First-principles data

Within r2SCAN+rVV10, Zr₃Cd (Pm-3m, no. 221) (ISPIN = 1) is found to have a mass per unit volume of 7.35 g/cc, a cohesive energy (E_coh) of 4.90 eV per atom and a DOS at the Fermi level of 0.721 per eV per atom.
Within DFT-r2SCAN, BaSn(PO₄)₂ (C2/m, no. 12) is found to have an average volume per atom of 14.2 Å^3/atom. In experiments on it, the volume is 14.13 Å³/atom (293 K, diffraction).
CdBe₂Se₃ (Cmc2₁, no. 36) was studied in DFT-r2SCAN, where its average volume per atom equals 20.4 Å^3/atom.
Y₂Ag₃Cd₃ (R3m, no. 160) was studied in r2SCAN+rVV10, where its elongation ratio of the Wulff shape equals 1.02, its flatness of the equilibrium crystal shape equals 1, its average surface energy γ_avg of the Wulff particle equals 1.27 J/m^2, its formation energy of a 5-nanometer particle equals -0.099 eV per atom and its ECS sphericity equals 0.96.
Hf₄Pd₁₈Hg₂C (I4mm, no. 107) (ISPIN = 1) was studied in DFT-r2SCAN, where its mass per unit volume equals 12.94 g/cc, its cohesive energy (E_coh) equals 4.90 eV per atom and its DOS at the Fermi level equals 0.153 per eV per atom.
A neutral Co vacancy in FeCo2 (P4/mmm) was studied in DFT-r2SCAN, where its total magnetic moment difference (cell with one vacancy minus perfect cell) equals -2.02 Bohr magnetons.
HfTa₆₃N₆₄ (Fm-3m, no. 225) was studied in DFT-r2SCAN, where its magnetization M equals 0.00 μ_B/atom.
Within the study of a defect in HSE06 (on r2SCAN's structures), F on O's site in Ra2Ti3Nb4O18 (P21/c) is found to have a min(E_T − E_V, E_C − E_T) for the deepest defect level in HSE06 of 0.25 eV and an E_C − E_D of the dopant (HSE06) of 0.25 eV.